Computed values

Cd<sub>4</sub>Hg<sub>2</sub>S<sub>3</sub>Se<sub>3</sub> (space group P3m1), -0.8% biaxial strain in the (0001) plane by r²SCAN -> strain energy 1.147 meV/atom, avg. in-plane stress (+ = tension) -0.724 GPa
GaZn<sub>3</sub>Sr (space group I4mm), +1.5% biaxial strain in the (110) plane by GGA-PBEsol -> cell volume per atom 20 Å^3/atom
Ga4Al3N3As4 (space group Imm2) by r²SCAN -> E<sub>f</sub> -0.4 eV per atom
CdAg3 (space group C2/m) by r²SCAN -> density of states N(E) averaged over approximately E<sub>F</sub> ± 0.2 eV 0.242 states/eV per atom, mean Fermi velocity ⟨v<sub>F</sub>⟩ 13.10 10⁵ m/s, relative energy E<sub>rel</sub> (reference: Pm-3m structure) 8.55 meV/atom
tantalum pentoxide (Ta<sub>2</sub>O<sub>5</sub>) (space group C2/m), at 6 GPa by r²SCAN -> optical absorption threshold at 10 per micron 3.731 eV, reflectance R at λ = 589 nm 16.11 %, RI at 589 nm 2.341, k at 589 nm 0.000, RI at 193 nm 2.057, k at 193 nm 1.147 [lab value: Ta2O5 (phase not stated) at ambient pressure: refractive index 2.28 (at 400 nm)]
AlFe<sub>2</sub>Se<sub>2</sub> (space group I4/mmm) by revTPSS -> magnetic moment per atom 1.1 μB per atom
Ti<sub>4</sub>Ge<sub>2</sub>SnPb (space group P2/m) by MACE-MPA-0 (machine-learned potential) -> softest optical mode frequency at q = 0 (negative if unstable) 35.50 1/cm
wurtzite gallium phosphide (space group P6<sub>3</sub>mc) by DFT-LDA -> cell volume per atom 20 Å^3/atom [lab value: GaP (F-43m): volume 20.24 Å³/atom (diffraction)]